Formula  Symmetry  Method  Cell volume per atom [Å³/atom]  observed
NiCu6Ru2  Immm  DFT-PBEsol  11.8  -
Pd3AgZn  C2/m  DFT-r2SCAN  15.0  -
TlCuSe  P4/nmm  r²SCAN+rVV10  22.4  -
ordered Ta0.375Nb0.625Co  Cm  MACE-MPA-0 (machine-learned potential)  14.3  -
Ba3Cu2Si4  C2/m  DFT-PBEsol  24.3  -
WPt4  I4/m  PET-MAD-S 1.6 (machine-learned potential)  15.2  -
TiBi4  P4/mcc  DFT-PBEsol  28.1  -
cadmium iodide  R-3m  r²SCAN+D3(BJ)-ATM  36.5  volume 35.47 Å³/atom (diffraction)